compound & space group & system & experimental value & method & remark & computed smallest direct gap [eV] \\
\hline
tetragonal ordered In₀.₅Al₀.₅P & P4̄m2, #115 & +0.8% biaxial strain in the (100) plane & In0.5Al0.5P (zincblende random alloy, F-43m): smallest direct gap 2.6 eV (film, low-temperature optical absorption) & GW (G0W0@PBEsol) & - & 2.298 \\
Te1 Zn1 & - & -1% biaxial strain in the (110) plane & unstrained Te1 Zn1 (sphalerite, F-43m): band gap 2.25 eV (at Γ) & HSE06 & - & 2.277 \\
zinc-blende BeS & - & +1.6% uniaxial strain along [111] & - & GW (G0W0@PBE) & - & 7.109 \\
trigonal Be1 S2 Se1 Zn2 & P3m1, #156 & +3% biaxial strain in the (0001) plane & - & HSE06@PBE & - & 3.073 \\
tetragonal Al2 Ga1 P3 & I4̄m2, #119 & +1.6% uniaxial strain along [001] & - & PBE0@PBE & doubtful: the k-mesh, or the interpolation on it, may be too coarse & 3.318 \\
tetragonal Ga1 N2 Y1 & P4̄m2, #115 & at 7.5 GPa & - & GW (G0W0@LDA) & - & 2.871 \\
wurtzite BP & - & - & BP (F-43m): smallest direct gap 4.25 eV (film, photo- and electroreflectance) & r2SCAN+rVV10 & - & 2.931 \\
trigonal Ge1 Mg1 N2 & P3m1, #156 & -1.5% biaxial strain in the (0001) plane & Ge1 Mg1 N2 (Pna21): band gap 4.28 eV (film, optical transmittance) & HSE06 & - & 1.604 \\
beta-Li₃Sb & - & - & Li3Sb (Fm-3m): smallest direct gap 3.1 eV (film, optical) & PBEsol & - & 2.434 \\
CrSi2 & P6422 & - & smallest direct gap 0.67 eV (optical absorption) & r2SCAN & - & 0.788 \\
Cd2MgS3 & I-4m2 & - & - & r2SCAN+rVV10 & - & 2.208 \\
beta-cristobalite SiO₂ & I4̄2d, #122 & +2.25% biaxial strain in the (001) plane, other dimensions held & unstrained SiO2 (P42/mnm): optical gap 8.75 eV (single crystal, 290 K, optical absorption threshold) & HSE06@PBE & - & 7.546 \\
rhombohedral Al1 H3 & R3̄c, #167 & at 3 GPa & Al1 H3 (R-3c) at ambient pressure: optical gap 3.72 eV (powder, UV-vis diffuse reflectance absorption edge) & revPBE & - & 3.171 \\
cubic BAs & F4̄3m, #216 & +4.5% uniaxial strain along [111] & unstrained BAs (zinc blende, F-43m): smallest direct gap 4.12 eV (300 K, spectroscopic ellipsometry) & GW (G0W0@PBEsol) & - & 3.180 \\
tetragonal ordered In₀.₅Ga₀.₅N & P4̄m2, #115 & -1.2% uniaxial strain along [001] & In0.5Ga0.5N (alloy, wurtzite, P63mc): band gap 1.75 eV (film, 295 K, optical absorption) & HSE06@PBE & - & 1.399 \\
rock-salt BaSe & - & at 1 GPa & BaSe (NaCl structure, Fm-3m) at ambient pressure: smallest direct gap 3.66 eV (2 K, at X) & PBEsol & - & 1.947 \\